| compound | space group | case | method | remark | result | expt. |
|---|---|---|---|---|---|---|
| AlGeTe3 | P-31m | - | HSE06 hybrid DFT | - | calculated E_g^dir 1.86 eV; bandgap calculated with spin–orbit coupling (SOC) 1.57 eV; calculated density 4.95 g/cm³; energy above the convex hull of competing phases 1 meV atom⁻¹ | - |
| KCuSe | P63/mmc | - | r2SCANh | - | calculated E_g^dir 1.26 eV; bandgap calculated with spin–orbit coupling (SOC) 1.24 eV; calculated density 4.18 g/cm³; energy above the convex hull of competing phases -12 meV atom⁻¹ | - |
| tetragonal AgCuHgSe4Sn | I-4, tetragonal | - | HSE06 hybrid DFT | - | calculated E_g^dir 0.25 eV | - |
| Zn2Te3O8 | C2/c | - | HSE06+D3 | - | calculated E_g^dir 4.84 eV; bandgap calculated with spin–orbit coupling (SOC) 4.77 eV; calculated density 5.75 g/cm³; energy above the convex hull of competing phases -8 meV atom⁻¹ | band gap = 3.75 eV (single crystal, optical absorption) |
| monoclinic Al2Ga4O9 | C2/m, monoclinic | - | HSE06 hybrid DFT | - | calculated E_g^dir 4.83 eV; calculated density 5.24 g/cm³; energy above the convex hull of competing phases 2 meV atom⁻¹ | - |
| orthorhombic CdCsPrTe3 | Cmcm, orthorhombic | - | HSE06+D3 | 4f levels left out | calculated E_g^dir 2.12 eV; bandgap calculated with spin–orbit coupling (SOC) 1.75 eV | - |
| monoclinic Cu2MoO4 | C2/c, monoclinic | spin-paired calculation | r2SCANh | - | calculated E_g^dir 2.46 eV; calculated density 4.89 g/cm³ | - |
| cubic Li2O (lithia) | Fm-3m, cubic | - | HSE06 hybrid DFT | - | calculated E_g^dir 7.16 eV | - |